{"formula": "Heusler NbCo2Al", "sg": "Fm-3m", "xc": "DFT (PBEsol)", "magnetization M [Bohr magnetons per atom]": 0.50, "expt.": "saturation moment per atom = 0.3375 μB"}
{"formula": "rock-salt zirconium(IV) carbide", "xc": "DFT-LDA", "electronic density of states near the Fermi level (within about 0.4 eV) [states/eV per atom]": 0.162}
{"formula": "tetragonal NbWFe2Co8", "sg": "P-4m2", "case": "1/1 superlattice", "xc": "LDA (VWN)", "magnetization M [Bohr magnetons per atom]": 0.89}
{"formula": "orthorhombic TaNiPt", "sg": "Amm2", "case": "1/1 superlattice", "xc": "vdW-DF3-opt2", "computed VBM–CBM gap [eV]": 0.00}
{"formula": "hexagonal FePtNi", "sg": "P-6m2", "xc": "DFT (PBEsol)", "magnetization M [Bohr magnetons per atom]": 1.28}
{"formula": "In2Al2PNSb2", "sg": "Pmm2", "case": "1 + 1 superlattice", "xc": "r2SCAN meta-GGA", "volume per atom [Å^3/atom]": 23.8}
{"formula": "tetragonal CrHfCN", "sg": "I-4m2", "case": "1/1 superlattice", "xc": "SevenNet-l3i5 (machine-learned potential)", "ΔH_f [eV per atom]": -0.69}
{"formula": "4H-carborundum", "sg": "P6_3mc", "xc": "DFT (PBEsol)", "volume per atom [Å^3/atom]": 10.3, "expt.": "SiC (24-layer polytype, R3m): volume = 10.37 Å³/atom (diffraction)"}